HISS run on C10H10Br4N2Pt in C2/m, on the lattice of C10H10Cl4N2Pt (remark: doubtful) finished: hole effective mass (harmonic mean over directions) = 1.716 m0
HSE06+D3(BJ) run on C4H12F2CuN20 in P4nc (remark: doubtful) finished: hole effective mass (harmonic mean over directions) = 4.330 m0
TM run on IrPtNi2Al4 in I4mm, +3% uniaxial strain along [110] finished: DOS near E_F (about ±0.2 eV) = 0.477 states/eV per atom
LAK run on CoNiGe2Si2 in R3m, at 7.5 GPa finished: DOS near E_F (about ±0.2 eV) = 0.198 states/eV per atom
r2SCAN+rVV10 run on NbPt3S8 in C2/m finished: E_form = -0.63 eV/atom
WC run on niobium monoxide in Pm-3m finished: V/N = 12.3 A^3/atom; vs measured: volume = 12.44 Å³/atom (diffraction)
DFT-r2SCAN run on MnFe5CoGe in P2/m, +3% biaxial strain in the (100) plane finished: maximum distance from Mn to its first-shell neighbors = 2.980 angstrom, strain along the (100) plane normal = -1.201 %
OFR2 run on Zn7S5SeTe in R3m finished: calculated band gap E_g = 0.00 eV
evGW0@r2SCAN run on Mg3Al2P4 in C2/c, at 6 GPa finished: calculated smallest direct gap = 2.164 eV
DFT-PBEsol run on magnesium metasilicate in P2_1/c finished: effective mass of electrons = 0.42 m0
DFT-r2SCAN run on SrAl2HfO6 in R32 (remark: doubtful) finished: hole effective mass (harmonic mean over directions) = 1.753 m0
r2SCAN+D3(BJ) run on BiAs7S12 in Pm finished: average distance from the S site to its first coordination shell = 2.471 angstrom